DFT results

Ir2In3 (P-3m1)
functional: HISS
calculated band gap: 0.00 eV

V5Cr(10-10) (P6_3/mmc, hexagonal), 4.3 Å film
functional: HSE12s
calculated band gap: 0.00 eV

CuI2Cl (P2_1/m, monoclinic)
functional: HSE
calculated band gap: 1.52 eV

RbMgMnCl6(100) (C2, monoclinic), 6.5 Å film
functional: GGA-PBEsol
calculated band gap: 1.05 eV

In2AlAsSb2 (I-4m2)
functional: PBEsol+D3(BJ)
remark: doubtful: the gap is so narrow that the bands may be crossed or inverted
calculated band gap: 0.02 eV

TiPd7Cu4(10-10) (P-3m1, trigonal), 11.1 Å film
functional: HSE
calculated band gap: 0.00 eV

BaAg2Ga3 (P6/mmm)
functional: HSE
calculated band gap: 0.00 eV

HfPdSi(10-10) (P-62m, hexagonal), 18.9 Å film
functional: HSE
calculated band gap: 0.00 eV

NbSe2Br2 (C2/m, monoclinic), freestanding sheet, 2 layers
functional: HISS+SOC
calculated band gap: 2.39 eV

Cd3HgSeTe3(010) (Cm, monoclinic), 9.1 Å film
functional: HSE
calculated band gap: 1.85 eV

Co2Sn3 (P63/mmc), (0001) surface, 18.9 Å film
functional: HISS
calculated band gap: 0.00 eV

As3Se2SCl3 (R3, rhombohedral)
functional: HSE06+D3(BJ)
calculated band gap: 1.76 eV

Nb3V5(100) (Cmmm, orthorhombic), 7.8 Å film
functional: GGA-PBEsol
calculated band gap: 0.00 eV

TiW(110) (Cmme, orthorhombic), 7.7 Å film
functional: LDA (VWN)
calculated band gap: 0.00 eV

Cs2CaI3Cl (Immm, orthorhombic)
functional: HSE
calculated band gap: 5.08 eV

Ti3Co(100) (Imm2, orthorhombic), 8.6 Å film
functional: HSE
calculated band gap: 0.00 eV
experiment: bulk Ti3Co (phase not stated): band gap 0 eV (a metal, no gap)

GaAl2As3 (Pmn21), (100) surface, 6.0 Å film
functional: HISS
calculated band gap: 1.16 eV

BaV2F6 (P-31m, trigonal)
functional: HSE
remark: not the ground state
calculated band gap: 3.06 eV

MnAuO3 (P21/m)
functional: GGA-PBEsol
remark: not the ground state
calculated band gap: 0.00 eV

Sn5GeN8 (R-3m, rhombohedral)
functional: v2-sregTM
calculated band gap: 0.54 eV

Rb2CdF2Cl2, (100) surface slab, about 9 Å thick (on the ordered crystal's own axes), with Hg for the outermost Cd
functional: HSE
calculated band gap: 4.30 eV

WCo5Pt6 (Cmmm), (010) surface, 5.7 Å film
functional: GGA-PBEsol
calculated band gap: 0.00 eV

La4Ag3Cu(110) (P4/mmm, tetragonal), 13.1 Å film
functional: HSE
calculated band gap: 0.00 eV

Cu3Si (Pm-3m), (111) surface, 4.2 Å film
functional: GGA-PBEsol
calculated band gap: 0.00 eV

Mg3TaPd4 (P4/mmm, tetragonal)
functional: HSE12s
calculated band gap: 0.00 eV

V7Ge(100) (I4/mmm, tetragonal), 8.4 Å film
functional: HSE
calculated band gap: 0.00 eV

IrRh2Co4(100) (C2/m, monoclinic), 8.5 Å film
functional: PBEsol+DMFT
calculated band gap: 0.00 eV

BeCN2, (100) surface slab, about 9 Å thick (on the ordered crystal's own axes), with Ge for the outermost C
functional: GW (G0W0@r2SCAN)
calculated band gap: 2.46 eV

CsPbBr3(100) (Cmcm, orthorhombic), 4.5 Å film
functional: LDA
calculated band gap: 2.98 eV

CdHgS2(110) (I-42d, tetragonal), 6.2 Å film
functional: HISS
calculated band gap: 2.59 eV

IrIn3 (Cmcm, orthorhombic)
functional: optPBE-vdW
calculated band gap: 0.00 eV
experiment: IrIn3 (P42/mnm): band gap 0 eV (metallic, no gap)

Ba2Sr2Au2O (I4/mmm, tetragonal)
functional: TM
calculated band gap: 0.00 eV